r2SCAN+D3(BJ)-ATM gives CuGaO2 (P3m1) a N(E) within ~0.2 eV of EF of 0.336 states/eV per atom, an average band velocity magnitude at EF of 1.394 10⁵ m/s, a spin polarization P close to the Fermi level of -53.00 % and a maximum spin magnetic moment on a single atom of 0.131 μB.
rSCAN predicts that WMo2Si6 (C222) (+1% biaxial strain in the (010) plane) has an atomic volume of 14 Å³/atom.
HSEsol predicts that a 2D slab of VSeTe (in the unit cell of MoSeTe) has a total magnetic moment per atom of 0.3 μ_B/atom.
GGA-PBEsol gives AuCu3O2 (R-3m) a ΔEf of -0.2 eV/atom.
PET-OMat-S (machine-learned potential) predicts that BaCaV2O6 (P-6m2) has an atomic volume of 13 Å³/atom.
r2SCAN meta-GGA gives PbAl2ZrO6 (I-42m) a crystal density of 7.196 g/cm^3, a mean NN distance of 1.995 Å, an a of 5.229 Å, a c-axis length of 7.567 Å and a ⟨d⟩ from the Zr site to its 4 NNs of 2.131 Å.
CHGNet 0.3.0 (machine-learned potential) gives beta′-CuZn an atomic volume of 13 Å³/atom. As measured, it has a volume of 12.77 Å³/atom (diffraction).
GGA-PBE gives VMoN2 (P63/mmc) (+0.8% biaxial strain in the (0001) plane) an atomic volume of 9 Å³/atom.
PET-OMat-S (machine-learned potential) predicts that InS (I4/mcm) (under uniaxial strain of +0.75% in the [110] direction) has a total energy per atom referenced to zero strain of 0.117 meV atom⁻¹ and a σ (uniaxial, tension positive) of 0.190 GPa.
GGA-PBEsol predicts that CsPbBr2I (Amm2) has an atomic volume of 43 Å³/atom.
vdW-DF-C09 gives BaSnP2O8 (C2/m) (under uniaxial strain of -3% in the [010] direction) an atomic volume of 14 Å³/atom. In experiments on unstrained BaSnP2O8 (C2/m), the volume is 14.13 Å³/atom (293 K, diffraction).
GGA-PBEsol predicts that YCl3 (P63/m) (under uniaxial strain of -0.8% in the [0001] direction) has an electron band mass of 1.18 m₀.
r2SCAN meta-GGA predicts that RbNi4In6 (P-6m2) has a ΔEf of -0.1 eV/atom.
PET-MAD-S 1.6 (machine-learned potential) predicts that VTaC2 (R-3m) has an atomic volume of 10 Å³/atom.
DFT-LDA predicts that HgBe3S2Se2 (Pmm2) (+2% biaxial strain parallel to (010)) has an electron band mass of 0.24 m₀.
GW (G0W0 from PBE) predicts that PbGe3Se4 (Pm) ((001) biaxial strain, ε∥ = +3%, ε⊥ = 0) has a calculated minimum direct energy gap of 1.343 eV.
r2SCAN meta-GGA gives anti-Ruddlesden-Popper Ba4Sb2O (I4/mmm) (-3% uniaxial strain along [110]) a total energy per atom referenced to zero strain of 7.088 meV atom⁻¹ and a σ (uniaxial, tension positive) of -2.047 GPa.
DFT-LDA predicts that SrTaNb2O6 (Amm2) has a calculated band gap Eg of 0.0 eV.
r2SCAN+D3(BJ)-ATM gives LiCa3MgB3N6 (R-3m) an average high-frequency dielectric constant of 4.162, a direction-averaged n(0) of 2.040 and a refractive index difference ne − no of -0.033.
PBE+D3(BJ) predicts that SbB5N6 (Amm2) has a N(E) within ~0.4 eV of EF of 0.201 states/eV per atom.
PET-MAD-S 1.6 (machine-learned potential) predicts that Zr2SiPb (Pmn21) has an atomic volume of 21 Å³/atom.
PET-OMat-S+D3(BJ) (machine-learned potential) predicts that orthorhombic BaTiO3 has an atomic volume of 13 Å³/atom. When it is measured, the volume is 12.87 Å³/atom (diffraction).
GGA-PBEsol gives WRe2 (Fmmm) a frequency of the lowest Γ-point optical mode (negative values denote imaginary frequencies) of -35.47 cm-1.
r2SCAN meta-GGA gives HfTiO4 (Pmmm) an atomic volume of 11 Å³/atom.